Computed values

When HfZrO4 [P-4m2] is calculated with PBE, the volume is 11.4 Å³ per atom. We ran r2SCAN on InGa2N3 [I-4m2] and found that its volume is 12.7 Å³ per atom. When Sc2AlN3 [P-3m1] (P3m1 order with 17% unlike pairs) is calculated with MACE-MPA-0 (machine-learned potential), the volume is 10.5 Å³ per atom. We ran MACE-MPA-0 (machine-learned potential) on SnSiO4 [C2] and found that its volume is 18.6 Å³ per atom. When ZrSi2O6 [C2, monoclinic] is calculated with PBE, the volume is 16.2 Å³ per atom. We ran PBE on LuAuGe [P63mc] and found that its volume is 20.5 Å³ per atom. In experiments on it, the volume is 19.68 Å³/atom (diffraction). When In6Te2Se3S [Cm, monoclinic] is calculated with PBE+D3(BJ), the volume is 31.0 Å³ per atom. We ran PBE on TiCr2Ta3C6 [P3, trigonal] and found that its volume is 11.1 Å³ per atom. When GaAlPAs [Pmm2] (-0.5% biaxial strain in the (001) plane) is calculated with LDA, the volume is 21.2 Å³ per atom. We ran r2SCAN on LaGeAlTiO6 [F-43m, cubic] and found that its volume is 11.1 Å³ per atom. When GeSb2O6 [P-31m] is calculated with PBEsol, the volume is 13.1 Å³ per atom. When ScGe2TaO6 [Fm-3m] is calculated with PBE, the volume is 13.0 Å³ per atom. We ran PW91 on ordered Hf0.25Zr0.75C [Pm-3m, cubic] and found that its volume is 12.9 Å³ per atom. We ran PBEsol on lithium fluoride (at 6 GPa) and found that its volume is 7.5 Å³ per atom. In the lab, LiF (Fm-3m) at ambient pressure shows a volume of 8.17 Å³/atom (diffraction). We ran MACE-MPA-0 (machine-learned potential) on YBO3 [Pnma] (at 3 GPa) and found that its volume is 10.8 Å³ per atom. Experiment gives YBO3 (Cmcm) at ambient pressure a volume of 10.89 Å³/atom (diffraction). When Ge2InSbTe5 [P-3m1, trigonal] (P-3m1 configuration, 0% heteroatomic pairs) is calculated with rev-vdW-DF2, the volume is 29.8 Å³ per atom. We ran PBEsol on Ba2ZrTiO6 [Pmm2] and found that its volume is 14.0 Å³ per atom. We ran MACE-MPA-0 (machine-learned potential) on GeTiO4 [P-3m1, trigonal] (uniaxial strain ε = +2.25% along [11-20]) and found that its volume is 23.2 Å³ per atom. We ran PET-OMat-S+D3(BJ) (machine-learned potential) on orthorhombic strontium zirconate [Pnma, orthorhombic] (uniaxial strain ε = +1.5% along [010]) and found that its volume is 14.0 Å³ per atom. When unstrained SrZrO3 (Pnma) is measured, the volume is 13.79 Å³/atom (diffraction). We ran LDA on Janus SnSSe (at 0.5 GPa) and found that its volume is 22.7 Å³ per atom. We ran PET-OMat-S (machine-learned potential) on cubic lead hafnate [Pm-3m, cubic] and found that its volume is 14.3 Å³ per atom. Measurements on PbHfO3 (Pbam) find a volume of 13.97 Å³/atom (diffraction). When ordered Hg1.5Zn1.5Ga [Amm2, orthorhombic] is calculated with PBEsol, the volume is 19.0 Å³ per atom. When HfNi12Ga3 [P4/mmm, tetragonal] (biaxially strained by +2% in the (001) plane) is calculated with LDA, the volume is 11.1 Å³ per atom. When GeSi2 [C2/m, monoclinic] is calculated with PET-OMat-S (machine-learned potential), the volume is 21.4 Å³ per atom.